{"compound": "trigonal AgScSe₂", "space_group": "P3m1, no. 156", "method": "HSE", "computed E_g [eV]": 2.1}
{"compound": "tetragonal strontium aluminum tantalate (Sr₂AlTaO₆)", "space_group": "P4/mmm, no. 123", "method": "HISS", "mean atomic volume [A^3/atom]": 12}
{"compound": "orthorhombic TiNa₂Rb₂Se₄", "space_group": "C222, no. 21", "method": "r²SCAN", "mean atomic volume [A^3/atom]": 35}
{"compound": "tetragonal GaZn₂CuTe₄", "space_group": "I4̄2m, no. 121", "method": "GGA-PBEsol", "remark": "without LO-TO splitting", "top zone-centre optical mode [cm-1]": 200}
{"compound": "hexagonal Al₂MgB₆", "space_group": "P6/mmm, no. 191", "method": "GGA-PBEsol", "mean atomic volume [A^3/atom]": 9}
{"compound": "tetragonal PtCs₂F₄Cl₂", "space_group": "I4/mmm, no. 139", "method": "DFT-LDA", "formation energy from the elements [eV atom⁻¹]": -2.1}
{"compound": "rhombohedral ZrGe₂N₄", "space_group": "R3m, no. 160", "method": "r²SCAN", "remark": "without LO-TO splitting", "top zone-centre optical mode [cm-1]": 874}
{"compound": "monoclinic PbSnS₂", "space_group": "Pm, no. 6", "method": "optB88-vdW", "remark": "doubtful: it includes the strain energy of another functional's geometry", "formation energy from the elements [eV atom⁻¹]": -0.7}
{"compound": "Al2CS", "space_group": "P-4m2", "method": "RPA@r2SCAN", "formation energy from the elements [eV atom⁻¹]": -0.8}
{"compound": "rhombohedral Zn₃HgMgS₅", "space_group": "R3m, no. 160", "method": "PET-MAD-S 1.6 (machine-learned potential)", "formation energy from the elements [eV atom⁻¹]": -1.0}
{"compound": "trigonal Al₅InP₄As₂", "space_group": "P3m1, no. 156", "method": "DFT-LDA", "hole effective mass m_h* harmonically averaged over directions [m_e]": 0.284}
{"compound": "monoclinic Cd₂AgCuBa₂S₅", "space_group": "Cm, no. 8", "system": "+2.25% equibiaxial strain in (001), other strain components zero", "method": "WC", "computed direct band gap [eV]": 0.841}
{"compound": "monoclinic AlGaIn₂P₃Sb", "space_group": "Cm, no. 8", "method": "DFT-LDA", "remark": "doubtful: it includes the strain energy of another functional's geometry", "formation energy from the elements [eV atom⁻¹]": -0.2}
{"compound": "NbWMoMn", "space_group": "Imm2", "method": "DFT-LDA", "density of states N(E) averaged over approximately E_F ± 0.4 eV [states/eV per atom]": 0.630}
{"compound": "orthorhombic Cr₂MnMo₃V₆", "space_group": "Cmmm, no. 65", "method": "r²SCAN", "a-axis lattice constant [Å]": 4.201, "b-axis lattice constant [Å]": 12.61, "c [Å]": 5.964, "density [g/cc]": 7.907, "mean distance to the closest neighbouring atom [Å]": 2.553, "smallest first-neighbour distance of manganese [Å]": 2.531}
{"compound": "hexagonal Al₃Ag₂Ba", "space_group": "P6/mmm, no. 191", "method": "GGA-PBEsol", "remark": "without LO-TO splitting", "top zone-centre optical mode [cm-1]": 300}
{"compound": "trigonal SnVS₂Se₂", "space_group": "P3̄m1, no. 164", "system": "with the lattice vectors of NbSnS₂Se₂", "method": "PBEsol+DMFT", "long-time d-shell moment in the paramagnet (maximum over sites) [Bohr magnetons]": 1.007, "max. d-shell μ_inst [Bohr magnetons]": 2.004, "mass enhancement m*/m": 1.994}
{"compound": "hexagonal Al₃Cu₂Sc", "space_group": "P6/mmm, no. 191", "method": "MS-B86bl", "formation energy from the elements [eV atom⁻¹]": -0.4}
{"compound": "monoclinic SnSi₃", "space_group": "P2/m, no. 10", "system": "with the lattice vectors of GeSi₃", "method": "optB86b-vdW", "density of states N(E) averaged over approximately E_F ± 0.2 eV [states/eV per atom]": 0.069}
{"compound": "rhombohedral Pd₂V₂C", "space_group": "R3̄m, no. 166", "method": "r²SCAN", "density of states N(E) averaged over approximately E_F ± 0.2 eV [states/eV per atom]": 0.975, "orientationally averaged unscreened plasma frequency [eV]": 4.725, "intraband plasma energy for polarisation parallel to the basal plane [eV]": 5.478, "Drude plasma energy ħω_p along the c axis [eV]": 2.641, "direction-averaged ρλ [10⁻¹⁶ Ω m²]": 7.945, "ρλ perpendicular to the c-axis [10⁻¹⁶ Ω m²]": 6.215}
{"compound": "TiIr4", "space_group": "I4/m", "method": "HSE", "mean atomic volume [A^3/atom]": 14}
{"compound": "tetragonal GaCu₂BSe₄", "space_group": "I4̄, no. 82", "method": "PET-OMAD-S (machine-learned potential)", "bulk elastic modulus [GPa]": 80}
{"compound": "Cu2HgSnSe2Te2", "space_group": "C2", "method": "r2SCAN+SOC", "remark": "doubtful: it includes the strain energy of another functional's geometry", "formation energy from the elements [eV atom⁻¹]": -0.3}
{"compound": "rhombohedral palladium (Pd)", "space_group": "R3̄m, no. 166", "method": "r2SCAN+rVV10", "mean atomic volume [A^3/atom]": 15, "experiment": "Pd (Fm-3m): volume 14.75 Å³/atom (diffraction)"}